Computed values

- trigonal Sn3ZrSe8 [P-3m1]: PBE+D3(BJ) length of lattice vector a 7.643 angstrom, c-axis lattice parameter 5.983 angstrom, density ρ 5.921 g/cm3, average nearest-neighbour interatomic distance 2.708 angstrom, mean layer spacing 5.983 angstrom
- cubic Si4Ge3C [P-43m], nitrogen-on-germanium substitution, 1 out of 12: GGA-PBEsol length of lattice vector a 5.151 angstrom, mean distance between the dopant and its 4 nearest neighbours 1.970 angstrom, relative variation of the volume per atom -4.664 %
- rhombohedral Re3MoS4Te4 [R3m]: r²SCAN length of lattice vector a 7.141 angstrom, c-axis lattice parameter 17.84 angstrom
- rhombohedral Al4C3: GGA-PBE length of lattice vector a 3.358 angstrom, c-axis lattice parameter 25.15 angstrom [expt.: a = 3.338, c = 25.002 Å (powder X-ray diffraction)]
- monoclinic Mn2SeTe [Cm]: GGA-PBE length of lattice vector a 7.300 angstrom, cell parameter along the b axis 4.284 angstrom, c-axis lattice parameter 6.996 angstrom
- triclinic Al5Ga2As7 [P1], silicon-on-gallium substitution, 1 out of 4: GGA-PBEsol length of lattice vector a 5.677 angstrom, cell parameter along the b axis 6.954 angstrom, c-axis lattice parameter 8.974 angstrom, mean distance between the dopant and its 4 nearest neighbours 2.406 angstrom, relative variation of the volume per atom 0.057 %
- cubic NiMoSi [F-43m]: GGA-PBE length of lattice vector a 5.604 angstrom
- In2GaP2As [Imm2], Cd substituting for Ga, 1 in 5: GGA-PBEsol length of lattice vector a 4.115 angstrom, cell parameter along the b axis 4.136 angstrom, c-axis lattice parameter 17.43 angstrom, mean distance between the dopant and its 4 nearest neighbours 2.582 angstrom, relative variation of the volume per atom 1.248 %